Simulation summary

With HSE06, we obtain for Nb5In3 [Cmmm] (remark: without LO-TO splitting) an ω_max(Γ) of 247 cm^-1. With PBEsol, we obtain for NbAs2 [C2/m] (+1% biaxial strain in the (001) plane) (remark: without LO-TO splitting) an ω_max(Γ) of 288 cm^-1. Experiment gives unstrained NbAs2 (monoclinic, C2/m) a highest zone-centre phonon of 300 cm⁻¹ (single crystal, 10 K, polarized Raman scattering).